Calculated properties

Calculations on EuRe4B4 (P4_22_12) with DFT (r2SCAN) yield a largest atomic moment of 6.56 μB, a magnetisation of 0.66 T, a size of the spin polarisation at Fermi level of 31 % and a lead of parallel spins over the best other order of 3 meV per magnetic atom.

Calculations on NaCaAu (F-43m) with DFT (r2SCAN) yield a density of 5.01 g/cm³, a cohesive energy of 2.63 eV/atom and a states at Fermi level of 0.361 per eV per atom.

With hybrid DFT (HSE06), we obtain for magnesium indium telluride (MgIn2Te4) (I-42m) a theoretical least direct gap of 1.40 eV.

With DFT-PBE, we obtain for GaCr3MoSe8 (Cm) an energy of formation of -0.5 eV per atom.

With hybrid DFT (HSE06), we obtain for LiZnBO3 (Cc) an energy of formation of -2.2 eV per atom.

With DFT-PBE, we obtain for Cs2KInBi2 (Ibam) a net moment of 0.0 μB per atom.

Calculations on LiInSi2Se6 (Fdd2) with r²SCAN+rVV10 yield an energy of formation of -0.7 eV per atom.

With DFT-PBE, we obtain for Li5AgO3 (R-3m) a net moment of 0.0 μB per atom.

Calculations on RbCu2VS4 (Ama2) with r²SCAN+rVV10 yield an energy to give off solid S of 1.06 eV per atom and a mass that the first step gives off as S of 10.9 %.

With r²SCAN+rVV10, we obtain for CaCuO2 (P4/mmm) a theoretical least direct gap of 1.03 eV.

Calculations on nickel tantalate (NiTa2O6) (Immm) (without spin polarization) with DFT-PBE yield a volume of 12 Å³ per atom. In the lab, NiTa2O6 (P42/mnm) shows a volume of 11.33 Å³/atom (diffraction).

With hybrid DFT (HSE06), we obtain for NbI3Br (Cm) a theoretical band gap of 1.4 eV.